formula  space group  functional  average volume per atom [Å³ per atom]  experiment
alpha-cristobalite-like CO2  P41212  PET-OMat-S (machine-learned potential)  8  CO2 (Pa-3): volume 14.82 Å³/atom (150 K, diffraction)
hexagonal Na3Ca3AsSb2  P-62m  PBEsol+D3(BJ)  25  -